Simulation summary

InGa2Sb2Bi (No. 156)
functional: PET-OMAD-S (machine-learned potential)
elastic modulus C44: 18.64 GPa

BaCaTi2O6 (No. 123)
functional: DFT-PBE
unit-cell edge length a: 3.954 angstrom
c-axis length: 7.893 angstrom
density: 4.968 g/cm³
mean NN distance: 2.119 angstrom
average distance between Ba and its 12 nearest neighbours: 2.845 angstrom

eta-AuSn4(001) surface (No. 68), 6.4 Å thick film
functional: DFT-PBEsol
density of electronic states g(E) within roughly 0.2 eV on either side of the Fermi level: 0.402 states/eV per atom

PtTe (No. 166)
functional: PBE+SOC
density of electronic states g(E) within roughly 0.2 eV on either side of the Fermi level: 0.495 states/eV per atom
average electron speed at the Fermi level: 7.211 10⁵ m/s

corundum-type Ga2O3
functional: HSEsol
theoretical electronic band gap: 4.44 eV
lab value: band gap = 5.1 eV (α, corundum)

InN(10-10) surface, 12.4 Å thick film
functional: DFT-HSE06
ionization potential: 5.71 eV

Y2O3 (Pccn), (010) surface, 18.2 Å film
functional: DFT-r2SCAN
surface energy per unit area: 0.76 J/m^2
lab value: Y2O3 (cubic, Ia-3): mean surface energy = 1.66 J/m² (surface enthalpy)

TiO2(B) (C2/m), (110) surface, 10.6 Å film
functional: DFT (LDA)
ionization potential: 7.61 eV
lab value: TiO2 (P42/mnm): ionisation energy = 8.2 eV ((110) face)